Mg3SbAs (space group Pnma) by r²SCAN+rVV10 -> E_f -0.6 eV/atom
tetragonal Li4OI2 (space group I4/mmm) by DFT (PBE) -> E_f -1.5 eV/atom
cubic KSrP (space group F-43m) by r2SCAN meta-GGA -> E_f -0.8 eV/atom
cubic Na2RuTaO6 (space group Fm-3m) by r2SCAN meta-GGA -> E_f -2.1 eV/atom
monoclinic Mn2Se2O7 (space group C2) by r²SCAN+U+rVV10 -> E_f -1.3 eV/atom
monoclinic fergusonite lutetium niobate by r²SCAN+rVV10 -> E_f -3.5 eV/atom
NaMgI3 (space group C2/m) by r2SCAN meta-GGA -> E_f -1.3 eV/atom
orthorhombic Cs2AgAuF8 (space group Fmmm) by r2SCAN meta-GGA -> E_f -1.9 eV/atom
Y2MnFeO7 (space group Imma) by r²SCAN+U -> E_f -2.7 eV/atom
tetragonal Cu2CdO2 (space group P4_12_12) by r2SCAN meta-GGA -> E_f -0.8 eV/atom
KMg(CO3)(HCO3)·H2O (space group P1) by r2SCAN meta-GGA -> E_f -1.7 eV/atom
monoclinic magnesium gallium selenide (space group Pc) by r²SCAN+D3 -> E_f -0.9 eV/atom
BeHBO3 (space group P21) by r2SCAN meta-GGA -> E_f -2.4 eV/atom
triclinic SiNH2Cl6 (space group P1) by r²SCAN+D4 -> E_f -0.8 eV/atom
MgZn2W3O12 (space group R3m) by DFT (PBE) -> E_f -2.1 eV/atom
orthorhombic MgBe2S4 (space group Pnnm) by r2SCAN meta-GGA -> E_f -1.1 eV/atom
cubic Ca2AgGa (space group Fm-3m) by r2SCAN meta-GGA -> E_f -0.4 eV/atom
monoclinic lithium metaborate (space group C2) by r²SCANh -> E_f -2.5 eV/atom [experiment: LiBO2 (P21/c): formation enthalpy -1032.2 kJ/mol (298.15 K)]
rhombohedral MnPtSe3 (space group R-3) by r²SCAN+rVV10 -> E_f -0.5 eV/atom
monoclinic PtSi2As2 (space group P2_1/c) by r²SCAN+rVV10 -> E_f -0.3 eV/atom
monoclinic K2C3O7 (space group C2) by r2SCAN meta-GGA -> E_f -1.6 eV/atom
orthorhombic LiTlO2 (space group Pmc2_1) by r²SCANh -> E_f -1.2 eV/atom
cubic perovskite RbYbF3 by r2SCAN meta-GGA -> E_f -3.6 eV/atom
cubic Tl3CrF6 (space group Fm-3m) by r²SCAN+U -> E_f -2.4 eV/atom
C15 GdFe2 (space group Fd-3m) by DFT (PBE) -> E_f -0.1 eV/atom [experiment: formation enthalpy -35 kJ/mol (at 298 K, by solution calorimetry)]
tetragonal NaNiPd2O4 (space group P4_2/mmc) by r2SCAN meta-GGA -> E_f -1.0 eV/atom
CsRbPd2F6 (space group I422), no spin by r²SCAN+rVV10 -> E_f -2.1 eV/atom
tetragonal CeTiO4 (space group I4_1/amd) by DFT (PBE) -> E_f -3.2 eV/atom
orthorhombic NaGe3P3 (space group Pmc2_1) by DFT (PBE) -> E_f -0.2 eV/atom
rhombohedral Li3AlMo2O6 (space group R3m) by r²SCAN+U -> E_f -2.3 eV/atom
titanium nitride by DFT (PBE) -> E_f -1.7 eV/atom [experiment: formation enthalpy -338 kJ/mol, or -1.75 eV/atom (cubic, 298 K)]
KCdSb (space group P4/nmm) by HSEsol -> E_f -0.5 eV/atom